Volume: theory against experiment

### Rb2CoF6 (Fm-3m)
| source | value | notes |
|---|---|---|
| r2SCAN meta-GGA | 16.97 Å³/atom | calculated |
| CHGNet 0.3.0 (machine-learned potential) | 17.73 Å³/atom | calculated |
| r2SCAN+U | 16.59 Å³/atom | calculated |
| MACE-MPA-0 (machine-learned potential) | 18.43 Å³/atom | calculated |
| r2SCAN+rVV10 | 16.26 Å³/atom | calculated |
| measured | 16.82 Å³/atom | diffraction |

### TaPt2 (Cmcm)
| source | value | notes |
|---|---|---|
| SOGGA | 15.69 Å³/atom | calculated |
| DFT (PBE) | 16.42 Å³/atom | calculated |
| HSE06 hybrid DFT | 16.02 Å³/atom | calculated |
| r2SCAN+rVV10 | 15.95 Å³/atom | calculated |
| r2SCAN meta-GGA | 16.11 Å³/atom | calculated |
| DFT-LDA | 15.65 Å³/atom | calculated |
| DFT (PBEsol) | 15.85 Å³/atom | calculated |
| revTPSS | 15.82 Å³/atom | calculated |
| measured | 15.90 Å³/atom | diffraction |

### EuSe (Fm-3m)
| source | value | notes |
|---|---|---|
| DFT (PBEsol) | 26.48 Å³/atom | calculated |
| MACE-MPA-0 (machine-learned potential) | 28.69 Å³/atom | calculated |
| measured | 29.66 Å³/atom | diffraction |

### Sc5Re24 (I-43m)
| source | value | notes |
|---|---|---|
| r2SCAN meta-GGA | 15.7 Å³/atom | calculated |
| measured | 15.49 Å³/atom | diffraction |

### EuPtGe3 (I4mm)
| source | value | notes |
|---|---|---|
| DFT (PBEsol) | 19.6 Å³/atom | calculated |
| DFT (PBE) | 20.6 Å³/atom | calculated |
| r2SCAN meta-GGA | 20.1 Å³/atom | calculated |
| SevenNet-l3i5 (machine-learned potential) | 20.73 Å³/atom | calculated |
| MACE-MPA-0 (machine-learned potential) | 20.71 Å³/atom | calculated |
| PET-OMat-S (machine-learned potential) | 20.55 Å³/atom | calculated |
| measured | 20.05 Å³/atom | 293 K, diffraction |

### C3H6N8O6 (P-1)
| source | value | notes |
|---|---|---|
| r2SCAN+D3(BJ) | 9.774 Å³/atom | calculated |
| HSE06+D3(BJ) | 10.14 Å³/atom | calculated |
| rVV10 | 9.837 Å³/atom | calculated |
| measured | 10.13 Å³/atom | 298 K, diffraction |

### NaO3 (Imm2)
| source | value | notes |
|---|---|---|
| r2SCAN+U | 12.94 Å³/atom | calculated |
| DFT (PBE) | 14.26 Å³/atom | calculated |
| r2SCAN meta-GGA | 12.94 Å³/atom | calculated |
| DFT (PBEsol) | 12.74 Å³/atom | calculated |
| HSE06 hybrid DFT | 12.8 Å³/atom | calculated |
| r2SCAN+rVV10 | 12.67 Å³/atom | calculated |
| measured | 13.33 Å³/atom | diffraction |

### (C6H4S4)(C6O2I4) (P-1)
| source | value | notes |
|---|---|---|
| HSE06+D3(BJ) | 16.63 Å³/atom | calculated |
| r2SCAN+rVV10+SOC | 16.61 Å³/atom | calculated |
| PET-MAD-S 1.6+D3(BJ) (machine-learned potential) | 17.2 Å³/atom | calculated |
| rVV10 | 16.72 Å³/atom | calculated |
| optPBE-vdW | 17.74 Å³/atom | calculated |
| r2SCAN+D4 | 17.01 Å³/atom | calculated |
| r2SCAN+D3(BJ)-ATM | 17.05 Å³/atom | calculated |
| DFT-LDA | 14.76 Å³/atom | calculated |
| measured | 17.76 Å³/atom | 300 K, diffraction |

### γ-TeO2
| source | value | notes |
|---|---|---|
| SG4 | 15.1 Å³/atom | calculated |
| AM05 | 15.87 Å³/atom | calculated |
| r2SCAN meta-GGA | 15.85 Å³/atom | calculated |
| DFT (PBE) | 16.82 Å³/atom | calculated |
| DFT (PBEsol) | 15.14 Å³/atom | calculated |
| MS0 | 16.14 Å³/atom | calculated |
| N12 | 15.82 Å³/atom | calculated |
| HSE06 hybrid DFT | 16.46 Å³/atom | calculated |
| measured | 15.23 Å³/atom | diffraction |

### C6H16B10 (P-1)
| source | value | notes |
|---|---|---|
| r2SCAN+rVV10 | 8.75 Å³/atom | calculated |
| measured | 9.52 Å³/atom | 296 K, diffraction |

### orthorhombic Mo2NiB2
| source | value | notes |
|---|---|---|
| r2SCAN meta-GGA | 10.21 Å³/atom | calculated |
| MACE-MPA-0 (machine-learned potential) | 10.32 Å³/atom | calculated |
| SevenNet-l3i5 (machine-learned potential) | 10.42 Å³/atom | calculated |
| DFT (PBE) | 10.36 Å³/atom | calculated |
| DFT (PBEsol) | 10.09 Å³/atom | calculated |
| the RPA on the volume (on r2SCAN's orbitals) | 10.29 Å³/atom | calculated |
| r2SCAN+SOC | 10.21 Å³/atom | calculated |
| DFT-LDA | 9.9 Å³/atom | calculated |
| measured | 10.23 Å³/atom | diffraction |

### CsSb2F7 (C2/c)
| source | value | notes |
|---|---|---|
| r2SCAN meta-GGA | 18.31 Å³/atom | calculated |
| DFT (PBE) | 20.41 Å³/atom | calculated |
| r2SCAN+rVV10 | 17.35 Å³/atom | calculated |
| measured | 18.57 Å³/atom | diffraction |
| measured | 18.58 Å³/atom | diffraction |

### C18H12F4I2N2 (P-1)
| source | value | notes |
|---|---|---|
| r2SCAN+rVV10 | 11.53 Å³/atom | calculated |
| measured | 12.50 Å³/atom | 296 K, diffraction |
| measured | 12.51 Å³/atom | 296 K, diffraction |

### KCr3O8 (C2/m)
| source | value | notes |
|---|---|---|
| HSE06 hybrid DFT | 15.36 Å³/atom | calculated |
| r2SCAN+rVV10 | 14.25 Å³/atom | calculated |
| DFT (PBEsol) | 14.77 Å³/atom | calculated |
| DFT (PBE) | 15.73 Å³/atom | calculated |
| CHGNet 0.3.0 (machine-learned potential) | 15.89 Å³/atom | calculated |
| r2SCAN meta-GGA | 14.77 Å³/atom | calculated |
| r2SCAN+U | 14.81 Å³/atom | calculated |
| measured | 14.89 Å³/atom | diffraction |
| measured | 14.85 Å³/atom | diffraction |

### NdTl3 (Pm-3m)
| source | value | notes |
|---|---|---|
| r2SCAN meta-GGA | 27.59 Å³/atom | calculated |
| measured | 26.57 Å³/atom | diffraction |

### Li6Zn3(BO3)4 (P-1)
| source | value | notes |
|---|---|---|
| r2SCAN meta-GGA | 9.95 Å³/atom | calculated |
| measured | 10.04 Å³/atom | 296 K, diffraction |